Computed values

Within r2SCAN, Zr2MnCu [P4/mmm] is found to have a lattice constant a of 3.224 Å, a lattice constant c of 6.421 Å, a density of 7.489 g/cm³, a mean distance to the nearest neighbour of 2.767 Å and a shortest distance between two atoms of 2.746 Å.
Nb2VSi2 [#127] was studied in r2SCAN, where its lattice constant a equals 6.506 Å and its lattice constant c equals 3.538 Å.
beta-SbO2 [#15] was studied in PBEsol, where its lattice constant a equals 12.05 Å, its lattice constant b equals 4.874 Å, its lattice constant c equals 5.396 Å, its density equals 6.671 g/cm³, its mean distance to the nearest neighbour equals 2.008 Å and its β of the conventional cell equals 104.9 °. Measurements on it find a = 12.057, b = 4.835, c = 5.384 Å (single crystal, single-crystal X-ray diffraction, on the paper's own axes). Measurements on SbO2 (orthorhombic, Pna21) find a density of 6.64 g/cm³ (298 K).
Within r2SCAN, CdZn2STe2 [#44] is found to have a lattice constant a of 4.234 Å, a lattice constant b of 4.293 Å and a lattice constant c of 18.07 Å.